luzonite-type In0.25Ga0.75N by PBE → mass density 6.183 g/cm3, ⟨d_NN⟩ 2.007 angstrom, cell parameter a 4.673 angstrom, mean separation ⟨d⟩ between indium and its 4 closest neighbors 2.138 angstrom, mean separation ⟨d⟩ between gallium and its 4 closest neighbors 1.988 angstrom
β-Ga2O3 (space group #12), (1 0 0) surface plane, film 12.1 angstroms in thickness by r2SCAN+D3(BJ) → electron affinity χ 4.83 eV [lab value: electron affinity = 4 eV (single crystal, (100) face, photoemission spectroscopy)]
cubic BaSnO3 (space group Pm-3m), Au substituting for Ba, 25% Au by r2SCAN → net spin magnetisation per cell 1 μ_B, largest single-site spin moment (m_max) 0.474 μ_B
graphite (C) (space group P63/mmc), neutral C vacancy (site 1 of 2), 48-atom cell, from the pure elements by rev-vdW-DF2 → formation energy E_f 7.99 eV
NbSTe (space group R3m) by vdW-DF-C09 → mean atomic volume 22.4 Å^3/atom
orthorhombic NiRu3 (space group #47), (1 1 0) surface plane, film 8.6 angstroms in thickness by PBE (remark: doubtful: it includes the strain energy of another functional's geometry) → surface energy σ 2.20 J m⁻²
β-Si3N4 (space group P63/m), (0001) surface, 5.9 Å film by PBE → VBM depth below vacuum 6.14 eV
rhombohedral ordered Sn0.2Si0.8C (space group #160), P replacing Si (P_{Si}) (site 3 of 4), 1 in every 16 substituted by r2SCAN+rVV10 → calculated largest spacing between adjacent energy levels near the Fermi level 1.274 eV, calculated E_LUMO − E_HOMO 0.000 eV
ZnTe (space group F-43m), (110) surface, 17.5 Å film by HSE06@PBE → calculated minimum direct energy gap 2.198 eV [lab value: bulk ZnTe (F-43m): band gap = 2.3 eV (300 K)]
α-NaFeO2-type HfSrN2 (space group #166), (11-20) surface plane, film 4.9 angstroms in thickness by HSE06@PBE → calculated electronic band gap 1.17 eV
12R-PbI2 (space group #166), free-standing 2D crystal, 3 ML by LAK → VBM depth below vacuum 6.41 eV
MgO, F replacing O (F_{O}), 1 in every 16 substituted by r2SCAN0 (remark: doubtful: the moment doesn't fit the electron count, so bands are partly filled on this k-mesh) → calculated largest spacing between adjacent energy levels near the Fermi level 6.040 eV, calculated E_LUMO − E_HOMO 0.000 eV, net spin magnetisation per cell 0.750 μ_B, largest single-site spin moment (m_max) 0.018 μ_B [lab value: undoped MgO (rock salt, Fm-3m): band gap = 7.83 eV]
rhombohedral Sb2STe2 (space group #160) by LDA (remark: doubtful: it includes the strain energy of another functional's geometry) → E_f -0.16 eV/atom
I-WCu2S4, free-standing 2D crystal, 1-layer-thick film by PET-OMAD-S+D3(BJ) (machine-learned potential) → cleavage energy 0.58 J m⁻²
rhombohedral ordered GaSe0.5S0.5 (space group #160), free-standing 2D crystal, 3 ML by r2SCAN+D3(BJ) (remark: doubtful) → VBM depth below vacuum 6.09 eV
orthorhombic AlIn2As2Sb (space group #44), Pb replacing In (Pb_{In}) (next to 4 As), 1 in every 10 substituted by PET-MAD-S 1.6 (machine-learned potential) → ΔE_sub 1.18 eV
tetragonal ordered In0.8Al0.2P (space group #82), (1 0 0) surface plane, film 9.3 angstroms in thickness by PBE → calculated minimum direct energy gap 1.153 eV [lab value: In0.8Al0.2P (P63mc): band gap = 1.8 eV (nanostructure, 300 K, broad cathodoluminescence peak assigned to the shell)]
trigonal Si3Ge2Sn (space group #156) by WC → E_f 0.10 eV/atom
L12 Ni3Mn (space group #221), neutral Mn monovacancy (V_{Mn}), 32-atom simulation cell by PBE → mean outward relaxation of the nearest neighbours around the defect -0.043 angstrom, largest atomic shift in the host crystal 0.043 angstrom
TiNiAl4 (space group Amm2) by PBEsol → mean atomic volume 14.4 Å^3/atom
CoCu2 (space group I4/mmm) by MEAM (force field) → modulus of rigidity (Hill average) 61.95 GPa, E_VRH 164.5 GPa, stiffness matrix element C11 254.5 GPa, stiffness matrix element C12 81.38 GPa, stiffness matrix element C13 136.5 GPa, stiffness matrix element C33 216.1 GPa
tetragonal SiC7 (space group #111), neutral C monovacancy (V_{C}) (site 2 of 3), -1% biaxial (001) strain, 32-atom supercell, C-rich conditions by RPBE (remark: doubtful: it includes the strain energy of another functional's geometry) → formation energy E_f 3.13 eV
monoclinic Al3Ga2InN6 (space group #8) by PBE → mean atomic volume 11.8 Å^3/atom
rhombohedral ZnCd5Se6 (space group #146), neutral Se monovacancy (V_{Se}) (site 1 of 4), pure-element reservoirs, 24-atom supercell by PET-OMat-S (machine-learned potential) → formation energy E_f 2.67 eV